Simulation summary

formula; space group; system; functional; average volume per atom [Å^3/atom]; lab value
In5AlP5Sb; Pmm2; -1% uniaxial strain along [100]; r²SCAN; 26.0; -
Cs2LiNF6; Fm-3m; at 9 GPa; r²SCANh; 13.0; -
rhombohedral Bi2Te3; -; under uniaxial strain of +2.4% in the [0001] direction; PET-MAD-S 1.6+D3(BJ) (machine-learned potential); 35.4; unstrained Bi2Te3 (R-3m): volume = 33.95 Å³/atom (diffraction)
PtNi3Ge2; P-6m2, hexagonal; -; N12; 12.6; -
Ti7Cr6; R-3m; -; SevenNet-l3i5 (machine-learned potential); 14.5; -
Mg2C3; Pnnm; -; PET-OMAD-S (machine-learned potential); 12.5; -
ordered Mg0.4Cd0.2Hg0.4Te; C2, monoclinic; -; HSE06; 34.7; -
NiO; R-3m, rhombohedral; under uniaxial strain of +1.5% in the [1-100] direction; PBEsol; 8.8; unstrained NiO (Fm-3m): volume = 9.11 Å³/atom (diffraction)
CuZrF6; P-3, trigonal; -; SevenNet-l3i5 (machine-learned potential); 16.4; -
Mn3CoPtNi7; Pmm2; -; PBEsol; 11.2; -
Sc2AsBi; P4/mmm, tetragonal; -; LDA; 22.3; -
Sr4Sc2C; I4_1/amd, tetragonal; at a pressure of 4.5 GPa; r²SCAN; 31.1; -
ordered AlAs0.25Sb0.75; Amm2, orthorhombic; -; r²SCAN; 27.8; -
pyrochlore Lu2V2O7; Fd-3m, cubic; magnetic ordering: ferromagnetic; r²SCAN-L; 11.1; -
Al5N2P2Sb; I-4m2, tetragonal; -; PBEsol; 16.9; -
Ti3TaC3; Cmcm; -1.6% biaxial strain in the (010) plane; GFN1-xTB (tight binding); 10.2; -